Computed values

formula, space group, case, experiment, theory, result
Ru₂GdB₂, "Fddd, #70", -, -, r²SCAN, bulk modulus 189 GPa
rhenium dioxide (ReO₂), "P2₁/c, #14", ISPIN = 1, ReO2 (phase not stated): formation enthalpy = -423 kJ/mol (298 K), r²SCAN, formation enthalpy -1.55 eV per atom
iron(II) titanate (FeTiO₃), "P1, #1", -, -, r2SCAN+U, net spin moment 0.00 μ_B/atom
FeGaF6, R-3, -, -, r2SCAN+U, volume per atom 12.1 Å³/atom
sodium orthothioborate (Na₃BS₃), "C2/c, #15", -, volume = 20.90 Å³/atom (diffraction), r²SCAN, volume per atom 20.5 Å³/atom
SnZn₃Cs₂As₄, "P4₂/mcm, #132", -, -, HSE, calculated VBM–CBM gap 0.42 eV
Ru₅V₂Ta₃, "P2/m, #10", -, -, GGA-PBE, net spin moment 0.00 μ_B/atom
Co₃TaSi₂, "P6/mmm, #191", -, -, GGA-PBE, net spin moment 0.00 μ_B/atom
BePr₂Sb₄, "P-4m2, #115", -, -, r2SCAN+rVV10, density 6.96 g/cc; E_hull (compound itself excluded from the hull) -16 meV/atom; DOS(EF) 0.31 per eV per atom
half-Heusler ZrIrAs, F-43m, -, -, r²SCAN, density 10.37 g/cc; E_hull (compound itself excluded from the hull) -44 meV/atom; E_coh per atom 6.29 eV per atom
Bi₃TlNi, "P6₃/mmc, #194", -, -, r²SCAN, net spin moment 0.00 μ_B/atom
lithium metaphosphate (LiPO₃), "C2/c, #15", -, -, HSE, calculated VBM–CBM gap 8.11 eV
ReRuSiP, P21, -, -, r²SCAN, net spin moment 0.00 μ_B/atom
sodium tetrathiovanadate (Na₃VS₄), "I-43m, #217", -, -, GGA-PBE, formation enthalpy -1.03 eV per atom
SnRb₂H₆, "Fm-3m, #225", -, -, r²SCAN, net spin moment 0.00 μ_B/atom
arsenopyrite-type rhodium diphosphide, "P2₁/c, #14", -, "density = 6.053 g/cm³ (arsenopyrite, 298 K)", r²SCAN, density 6.04 g/cc; E_hull (compound itself excluded from the hull) -38 meV/atom; E_coh per atom 4.81 eV per atom